Calculated properties

Within revPBE0, AsGa$_4$In$_2$P$_3$Sb$_2$ [C2] is found to have a calculated smallest direct gap of 1.330 eV.
Within HISS, In$_2$Se$_5$Sn [P1] is found to have a calculated smallest direct gap of 2.244 eV and a hole mass (harmonic mean over directions) of 0.560 m_e.
CuLi$_5$O$_4$ [C2/m] (-1% biaxial strain parallel to (100)) was studied in TASK, where its calculated smallest direct gap equals 1.747 eV.
ORa$_4$S$_3$ [C2/m] was studied in r²SCAN+rVV10, where its calculated smallest direct gap equals 2.466 eV.
Within r²SCAN0, AlInN$_2$ [R$\bar{3}$m] (at 6 GPa) is found to have a calculated smallest direct gap of 4.927 eV. Measurements on Al0.5In0.5N (alloy, wurtzite, P63mc) find an optical gap of 2.56 eV (film, sputtered on sapphire, degenerate n-type 10^20-10^21 cm-3, Burstein-Moss shifted).
MgN$_2$Zr [R$\bar{3}$m] was studied in SCAN, where its calculated smallest direct gap equals 2.470 eV.
Within HISS+SOC, Ga$_2$S$_3$TeTl$_2$ [P3m1] is found to have a calculated smallest direct gap of 0.893 eV.
Al$_2$Ca$_2$Se$_5$ [P$\bar{3}$m1] was studied in r²SCAN+rVV10, where its calculated smallest direct gap equals 1.313 eV.
Within DD-r²SCANH, LaNbO4 [Cmc21] is found to have a calculated smallest direct gap of 5.253 eV. When LaNbO4 (C2/c) is measured, the optical gap is 4.35 eV (from a fit that allows for excitons, at an unstated temperature, by diffuse reflectance, on a powder).
Ag$_2$PbS$_4$Zn [I$\bar{4}$] (-1.5% biaxial strain parallel to (001)) was studied in hybrid DFT (HSE06), where its calculated smallest direct gap equals 0.813 eV, its energy relative to the unstrained cell equals 1.748 meV/atom and its mean in-plane stress, positive in tension equals -0.783 GPa.
Within hybrid DFT (HSE06), InGa4Sb5 [R3m] (+2.4% biaxial strain in the (0001) plane, other dimensions held) is found to have a calculated smallest direct gap of 0.206 eV, an energy relative to the unstrained cell of 13.27 meV/atom and a mean in-plane stress, positive in tension of 2.721 GPa.
Within r²SCAN50, CsH$_5$Rb$_4$ [R$\bar{3}$m] is found to have a calculated smallest direct gap of 6.102 eV.
Mg$_2$N$_2$Zn [I4/mmm] was studied in hybrid DFT (HSE06), where its calculated smallest direct gap equals 1.410 eV.
Within GW (G0W0 from HSE06), Ga3BP4 [R3m] (+1% uniaxial strain along [0001]) is found to have a calculated smallest direct gap of 1.870 eV.
CaZn7O8 [P3m1] (+2.25% biaxial strain in the (10-10) plane, other dimensions held) was studied in hybrid DFT (HSE06), where its calculated smallest direct gap equals 2.669 eV.
CdCsLiS$_2$ [P3m1] was studied in RS-DDH, where its calculated smallest direct gap equals 3.044 eV.
Within M06-HF, Ba$_3$SSe$_2$ [P$\bar{3}$m1] is found to have a calculated smallest direct gap of 7.845 eV.
Ba$_2$CaO$_3$S$_3$Zn$_3$ [R3] was studied in WC, where its calculated smallest direct gap equals 2.280 eV.
Within GW (G0W0 from PBEsol), TlCdRhCl6 [P312] (+1% biaxial strain in the (10-10) plane, other dimensions held) is found to have a calculated smallest direct gap of 3.358 eV.
Within DD-PBE0+SOC, thallium fluoride [P4/nmm] (at 2 GPa) is found to have a calculated smallest direct gap of 3.910 eV.
LiAgCdSiSe3Te [P1] was studied in GW (G0W0 from HSE06), where its calculated smallest direct gap equals 2.361 eV.
Al$_2$Se$_4$Te [I4/m] was studied in DD-r²SCANH, where its calculated smallest direct gap equals 2.723 eV.
Within DFT-LDA, CdMg$_3$O$_4$ [P$\bar{4}$3m] is found to have a calculated smallest direct gap of 2.220 eV.
AlB$_2$GaN$_4$ [Cm] (-0.8% biaxial strain parallel to (100)) was studied in hybrid DFT (HSE06), where its calculated smallest direct gap equals 5.457 eV.
Within GW (G0W0 from r²SCAN), Cd$_5$S$_4$Te [R3m] is found to have a calculated smallest direct gap of 0.699 eV. In the lab, CdS0.8Te0.2 (alloy, wurtzite, P63mc) shows an optical gap of 2.0 eV (film, direct allowed transition, optical transmission).
Within HISS, HfZrTiS6 [P3m1] (-1.5% uniaxial strain along [11-20]) is found to have a calculated smallest direct gap of 1.643 eV.
Cs3Ag2Cl2Br3 [I4/mmm] (+2% uniaxial strain along [110]) was studied in r²SCAN+SOC, where its calculated smallest direct gap equals 3.006 eV.
AlIn$_4$N$_5$ [R3m] (uniaxially strained by -1.5% along [1$\bar{1}$00]) was studied in SCAN, where its calculated smallest direct gap equals 0.197 eV.
Cd1 Cl6 Na1 Sc1 [P3, trigonal] was studied in hybrid DFT (HSE06), where its calculated smallest direct gap equals 3.898 eV.
K$_3$LuO$_8$Ta$_2$ [P$\bar{3}$m1] was studied in hybrid DFT (HSE06), where its calculated smallest direct gap equals 5.948 eV.
InMg$_4$NbO$_8$ [F$\bar{4}$3m] was studied in hybrid DFT (HSE06), where its calculated smallest direct gap equals 4.795 eV.
Within DFT (PBEsol), HgTe$_2$Zn [I$\bar{4}$2d] (at 1.5 GPa) is found to have a calculated smallest direct gap of 0.243 eV.